Computed values

According to DFT-PBEsol, wurtzite MgO (space group P6₃mc) (-0.8% uniaxial strain along [11-20]) (remark: without LO-TO splitting) has a top zone-centre optical mode of 528 cm^-1. In experiments on unstrained MgO (rocksalt, Fm-3m), the highest zone-centre phonon is 396 cm⁻¹ (single crystal, 300 K, infrared spectroscopic ellipsometry).

At the MACE-MPA-0 (machine-learned potential) level, chalcopyrite CuGaSe2 (space group I-42d) (+1% uniaxial strain along [110]) (remark: without LO-TO splitting) shows a top zone-centre optical mode of 221 cm^-1. When unstrained CuGaSe2 (I-42d) is measured, the highest zone-centre phonon is 257 cm⁻¹ (polarised infrared reflectivity).

At the DFT-PBEsol level, NaBiS2 (space group R-3m) (-0.8% biaxial strain in the (0001) plane) (remark: without LO-TO splitting) shows a top zone-centre optical mode of 257 cm^-1.

According to Stillinger-Weber (force field), HgZnSeTe (space group R3m) (-2% biaxial strain in the (10-10) plane) (remark: without LO-TO splitting) has a top zone-centre optical mode of 311 cm^-1.